DFT results

At the DFT-r2SCAN level, CsCl-type VMn (NM calculation) shows a volume of 12 Å³/atom. In experiments on VMn (Pm-3m), the volume is 12.19 Å³/atom (diffraction).
According to PBEsol, for the best-conducting or the mean polarisation, Pr2MgSn4 (space group Pnma) (wavelength: 633, thickness: 10) (remark: above a zero of ε1 at 2.04 eV that is too damped to count) has an energy of the lowest plasmon for the best-conducting or the mean polarisation of 12.85 eV.
At the DFT-r2SCAN level, K$_{2}$MgH$_{2}$F$_{2}$ (space group I4/mmm) shows an energy of formation of -1.9 eV/atom.
At the DD-r²SCANH with spin-orbit coupling level, K2AgGaAs2 (space group Ibam) shows a calculated band gap of 1.4 eV.